DFT results

wurtzite ZnS by GGA-PBE -> mean atomic volume 20.2 Å³ per atom [experiment: volume 19.81 Å³/atom (diffraction)]
HfZrS4 (space group I-4m2) by GGA-PBE -> mean atomic volume 24.1 Å³ per atom
Ga2AlP2Sb (space group P3m1) by GGA-PBE -> mean atomic volume 23.7 Å³ per atom
B20 FeSi by PET-MAD-S 1.6 (machine-learned potential) -> mean atomic volume 10.7 Å³ per atom
Zn2GeO4 (space group I-42d) by rigid-ion Morse (force field) -> mean atomic volume 12.0 Å³ per atom [experiment: Zn2GeO4 (R-3): volume 13.41 Å³/atom (diffraction)]
W3Re (space group Immm) by r²SCAN -> mean atomic volume 15.7 Å³ per atom
SiGeC2 (space group P-4m2) by LDA -> mean atomic volume 10.8 Å³ per atom
Al3InAs4 (space group P-43m) by vdW-DF-C09 -> mean atomic volume 24.5 Å³ per atom
SnGeO4 (space group Cmmm) by GGA-PBEsol -> mean atomic volume 10.8 Å³ per atom
Ta2Nb2C3 (space group R3m) by GGA-PBEsol -> mean atomic volume 12.2 Å³ per atom
HfSnTeS3 (space group Pm) by LDA -> mean atomic volume 24.1 Å³ per atom
ScInO3 (space group R3c) by GGA-PBEsol -> mean atomic volume 12.1 Å³ per atom
CuSn4 (space group Ccce) by MACE-MPA-0 (machine-learned potential) -> mean atomic volume 24.6 Å³ per atom
SrInSn (space group P63/mmc) by r²SCAN -> mean atomic volume 31.6 Å³ per atom
CoNiGeSi (space group Pmc21) by GGA-PBEsol -> mean atomic volume 12.2 Å³ per atom
Mg3ZnSn2O8 (space group Pm) by rigid-ion Morse (force field) -> mean atomic volume 11.1 Å³ per atom
AlIn3As4 (space group P-43m) by GGA-PBEsol -> mean atomic volume 26.8 Å³ per atom
rock-salt CdO by GGA-PBE -> mean atomic volume 13.6 Å³ per atom [experiment: volume 12.95 Å³/atom (diffraction)]
3R-WS2 (space group R3m) by PBE+D3(BJ) -> mean atomic volume 17.4 Å³ per atom [experiment: volume 17.74 Å³/atom (diffraction)]
Li4Al3GaC4 (space group P-43m) by r²SCAN+D3(BJ) -> mean atomic volume 9.8 Å³ per atom
γ-Si3N4 (space group Fd-3m) by SevenNet-0 (machine-learned potential) -> mean atomic volume 8.4 Å³ per atom [experiment: Si3N4 (P63/m): volume 10.40 Å³/atom (295 K, diffraction)]
Nb3V (space group Pmma) by PET-OMat-S (machine-learned potential) -> mean atomic volume 17.2 Å³ per atom
wurtzite MgTe by PET-OMat-S (machine-learned potential) -> mean atomic volume 34.5 Å³ per atom [experiment: volume 33.00 Å³/atom (diffraction)]
YScCu2 (space group P4/mmm) by GGA-PBEsol -> mean atomic volume 18.3 Å³ per atom
Cs4Tl3InI8 (space group P-3m1) by PET-OMAD-S (machine-learned potential) -> mean atomic volume 47.2 Å³ per atom
AuCdSb (space group F-43m) by GGA-PBE -> mean atomic volume 24.8 Å³ per atom
SnSi7 (space group Cmm2) by PET-MAD-S 1.6 (machine-learned potential) -> mean atomic volume 23.0 Å³ per atom
wurtzite AlP by PET-OMAD-S (machine-learned potential) -> mean atomic volume 20.5 Å³ per atom
cubic SrZrO3 by r²SCAN -> mean atomic volume 14.3 Å³ per atom [experiment: SrZrO3 (Pnma): volume 13.79 Å³/atom (diffraction)]
BaPbHf2O6 (space group P4/mmm) by GGA-PBE -> mean atomic volume 14.5 Å³ per atom
ZrTiNbN3 (space group P3m1) by GGA-PBEsol -> mean atomic volume 10.5 Å³ per atom
SnWO5 (space group Pmc21) by r²SCAN -> mean atomic volume 15.8 Å³ per atom